rVV10 predicts that monoclinic SbO₂IF₈ (P2₁/c, monoclinic) (pressure: 6 GPa) has an average volume per atom of 11.8 Å^3/atom. In the lab, SbO2IF8 (P21/c) at ambient pressure shows a volume of 14.60 Å³/atom (diffraction). r2SCAN meta-GGA gives cubic Hf₂CrMn (Fm3̄m, cubic) a total magnetic moment per atom of 0.70 Bohr magnetons per atom. r2SCAN0 predicts that tetragonal Li₂YbErF₈ (I4̄, tetragonal) (remark: 4f moments left out) has a total magnetic moment per atom of 0.25 Bohr magnetons per atom. DFT (PBEsol) gives tetragonal CoGaAl (P4₂/mmc, tetragonal) (+3% [001] uniaxial strain) a DOS near E_F (about ±0.2 eV) of 0.536 states/eV per atom, an E_strain of 10.98 meV/atom and a uniaxial stress (+ tensile, − compressive) of 7.810 GPa. r2SCAN meta-GGA predicts that AgSnBi2Te4 (P2/m) has an a-axis lattice constant of 7.690 Å, a length of lattice vector b of 4.465 Å, a c of 7.705 Å, a density ρ of 7.677 g/cm^3, a ⟨d_NN⟩ of 3.106 Å and a conventional-cell β of 109.2 deg. rVV10 gives triclinic C₈H₆CrS₄ (P1̄, triclinic) an average volume per atom of 14.6 Å^3/atom. r2SCAN meta-GGA predicts that orthorhombic ordered Cd₀.₅Zn₀.₅PbO₂ (Imm2, orthorhombic) has an average volume per atom of 19.0 Å^3/atom. r2SCAN meta-GGA predicts that rhombohedral manganese disulphide (R3̄m, rhombohedral) has a total magnetic moment per atom of 1.00 Bohr magnetons per atom. PET-OMat-S (machine-learned potential) gives CsHgInCl6 (P312) a bulk modulus B of 13 GPa. r2SCAN+D3(BJ) predicts that monoclinic ordered Hf₀.₅Zr₀.₅SSe (P2/m, monoclinic) has a bulk modulus B of 37 GPa. r2SCAN meta-GGA predicts that CsSrH3 (Pm-3m) has a harmonic mean of the directional hole effective masses of 0.924 m_0. DFT (PBEsol) predicts that YTiAu6 (P1) has a theoretical band gap of 0.00 eV. r2SCAN meta-GGA gives rhombohedral Mg₂ScSbO₆ (R3, rhombohedral) a conduction-band effective mass of 0.51 m_0. PET-OMAD-S (machine-learned potential) predicts that Zr2Pd2InP (I-42d) has a Hill-averaged shear modulus G_H of 47.34 GPa, an isotropic Young's modulus in the Voigt–Reuss–Hill (VRH) scheme of 126.8 GPa, a second-order elastic constant C11 of 183.6 GPa, a second-order elastic constant C12 of 102.5 GPa, a second-order elastic constant C13 of 108.3 GPa and a second-order elastic constant C33 of 181.3 GPa. r2SCAN+D3(BJ) gives trigonal ordered ZrVS₀.₅Se₃.₅ (P3m1, trigonal) an average volume per atom of 22.6 Å^3/atom. r2SCAN meta-GGA gives triclinic TlIBr₆ (P1̄, triclinic) (at the lattice parameters of KIBr₆) a ⟨d_NN⟩ of 2.702 Å and an avg. NN distance at the Tl site (6 neighbors) of 3.489 Å. evGW0@PBEsol predicts that orthorhombic RbKMg₂BiSb (Aem2, orthorhombic) has a theoretical band gap of 1.10 eV. PET-OMat-S (machine-learned potential) gives LiMn2Rh3 (P4/mmm) a Hill-averaged shear modulus G_H of 65.72 GPa, an isotropic Young's modulus in the Voigt–Reuss–Hill (VRH) scheme of 171.0 GPa, a second-order elastic constant C11 of 207.8 GPa, a second-order elastic constant C12 of 120.3 GPa, a second-order elastic constant C13 of 108.1 GPa and a second-order elastic constant C33 of 199.7 GPa. r2SCAN meta-GGA predicts that Co2AlGe (Fm-3m) has an average volume per atom of 11.5 Å^3/atom. HSEsol predicts that tetragonal Lu₄FeZn₃ (P4/mmm, tetragonal) has an average volume per atom of 19.7 Å^3/atom. PET-OMat-S (machine-learned potential) gives LaYAgAl (P4mm) a Hill-averaged shear modulus G_H of 21.69 GPa, an isotropic Young's modulus in the Voigt–Reuss–Hill (VRH) scheme of 57.32 GPa, a second-order elastic constant C11 of 65.02 GPa, a second-order elastic constant C12 of 42.50 GPa, a second-order elastic constant C13 of 49.51 GPa and a second-order elastic constant C33 of 72.13 GPa. DFT (PBEsol) predicts that Ti3Ag3Pd2 (R-3m) has a DOS near E_F (about ±0.2 eV) of 1.145 states/eV per atom, a spin polarization near E_F of -0.19 % and a maximum local spin moment of 0.081 μ_B. rVV10 predicts that monoclinic C₁₀H₈As₃O₆Ta (C2, monoclinic) has a theoretical band gap of 1.55 eV. r2SCAN meta-GGA predicts that trigonal Nb₄Mo₂C₃ (P3m1, trigonal) has an E_form of -0.47 eV per atom. HSE06 hybrid DFT predicts that Ti4Si5Ge3 (Cm) has an average volume per atom of 14.7 Å^3/atom. r2SCAN meta-GGA predicts that rhombohedral bismuth sulphide (R3̄c, rhombohedral) has an average volume per atom of 27.8 Å^3/atom. Measurements on Bi2S3 (Pnma) find a volume of 25.36 Å³/atom (diffraction). HSE06 hybrid DFT gives rhombohedral NaBe₄As₃ (R3̄m, rhombohedral) a theoretical band gap of 1.20 eV. r2SCAN meta-GGA predicts that hexagonal SrAgSn (P6̄2m, hexagonal) has an E_form of -0.46 eV per atom. HSE06 hybrid DFT predicts that tetragonal Au₂CuIn (P4/mmm, tetragonal) (remark: doubtful: it includes the strain energy of another functional's geometry) has an E_form of -0.12 eV per atom. r2SCAN meta-GGA predicts that monoclinic ordered K₀.₅Rb₀.₅CdSbCl₆ (C2, monoclinic) has a density ρ of 2.959 g/cm^3, a ⟨d_NN⟩ of 2.696 Å, an a-axis lattice constant of 15.47 Å, a length of lattice vector b of 11.97 Å, a c of 6.884 Å and a conventional-cell β of 116.3 deg. r2SCAN meta-GGA predicts that MgCN2 (R-3m) has a theoretical smallest direct gap of 5.197 eV. GAM gives hexagonal Sr₃Sb₂P (P6̄2m, hexagonal) (+2.4% [11̄00]/[112̄0] shear strain) an E_strain of 1.129 meV/atom and a shear stress σ_s of 0.418 GPa.